Simulation summary

Cr2Rh3Ir4 (No. 12) | r²SCAN | theoretical energy band gap: 0.00 eV
GeO2 (No. 87) | HSE | theoretical energy band gap: 4.97 eV; vs lab value: GeO2 (rutile, P42/mnm): band gap 4.68 eV (10 K, optical absorption)
KNa3Al4Se6 (No. 12) | HSE | theoretical energy band gap: 2.65 eV
K2Au2UTe4 (No. 12) | HSE | theoretical energy band gap: 0.93 eV
Ba2LaPuO6 (No. 14) | HSE | theoretical energy band gap: 3.24 eV
TlUCl6 (No. 12) | r2SCAN+rVV10 | theoretical energy band gap: 1.69 eV
NaNb2O4(PO4) (No. 19) | r²SCAN | theoretical energy band gap: 2.96 eV
Sc9MgIn2 (No. 123) | r²SCAN | theoretical energy band gap: 0.00 eV